Computed values

With r2SCAN meta-GGA, we obtain for Gd2O3 (space group P-4m2) a volume of 16.3 Å^3/atom. When Gd2O3 (Ia-3) is measured, the volume is 15.70 Å³/atom (diffraction).

Calculations on Hf6Co7Ga8Al8 (space group Fm-3m) with GGA-PBE yield a volume of 14.9 Å^3/atom.

With PET-OMAD-S (machine-learned potential), we obtain for HfSn3S8 (space group R-3m) ((0001) in-plane biaxial strain of +1%) a volume of 23.2 Å^3/atom.

With GGA-PBE, we obtain for Lu2CoGa8 (space group P4/mmm) a volume of 17.6 Å^3/atom.